Compound	Symmetry	Case	Theory	Remark	Result	experimental value
trigonal Ga3AlN4	P3m1	ε_biax = +1% in the (10-10) plane	HSE06@PBE	-	calculated energy band gap 3.5 eV	Ga3AlN4 (alloy, P63mc): band gap 3.95 eV (film, 106 nm, 300 K, spectroscopic ellipsometry)
tetragonal MgGeO3	P4mm	-	DFT-LDA	without LO-TO splitting	highest-frequency Γ mode without LO–TO splitting 758 cm⁻¹	MgGeO3 (R-3): highest zone-centre phonon 722 cm⁻¹ (powder, Raman and infrared spectroscopy)
Ga4PAs3	Amm2	+3% biaxial strain in the (001) plane	PET-OMat-S (machine-learned potential)	without LO-TO splitting	highest-frequency Γ mode without LO–TO splitting 308 cm⁻¹	-
CaHgF4	Cmmm	-	PBE0	-	calculated minimum direct energy gap 5.281 eV	-
Sn2ZrS6	P-3m1	on the lattice of Sn2PtS6	GLLB-SC	doubtful	harmonic average of the effective mass of holes over crystal directions 0.548 mₑ	-
CaCoNiAs2	I-4m2	-2% biaxial strain in the (110) plane	MACE-MPA-0 (machine-learned potential)	-	energy relative to the unstrained structure 4.419 meV per atom; mean in-plane stress σ∥ (positive = tensile) -2.246 GPa	-
β-Sn3N4	-	-	DFT (r2SCAN)	-	calculated minimum direct energy gap 0.532 eV	Sn3N4 (γ, spinel, Fd-3m): band gap 1.55 eV
InGa3Se3S	P3m1	-	DFT-LDA	-	harmonic average of the effective mass of holes over crystal directions 0.210 mₑ	-
tetragonal Sn2ZrTiO4S2	I4mm	-	DFT (PBE)	-	V/N 18 Å³ per atom	-
Pr2O3	P-3m1	+0.5% uniaxial strain along [0001]	MS2	-	largest local spin magnetic moment μ_spin 1.886 μ_B	-
ScNiAs	F-43m	-	DFT-LDA	-	elastic stiffness coefficient c44 83.40 GPa; ν_VRH 0.261; longitudinal wave velocity of the polycrystalline aggregate 6.215 km s⁻¹; S-wave velocity of the polycrystalline material 3.533 km s⁻¹; θD^el 469.5 K	-
orthorhombic InAl3Sb4	Pmm2	ε_biax = -2.25% in the (100) plane	MACE-MPA-0 (machine-learned potential)	-	V/N 30 Å³ per atom	-